{"compound": "Ar (argon)", "space_group": "Pm-3n", "experiment": "Ar (Fm-3m): band gap 14.2 eV (exciton series limit in absorption and reflection)", "method": "RS-DDH", "computed smallest valence-to-conduction band gap at the same k-point [eV]": 13.94}
{"compound": "ordered Sc0.75Al0.25N", "space_group": "Cmmm", "method": "HSE03", "computed smallest valence-to-conduction band gap at the same k-point [eV]": 1.102}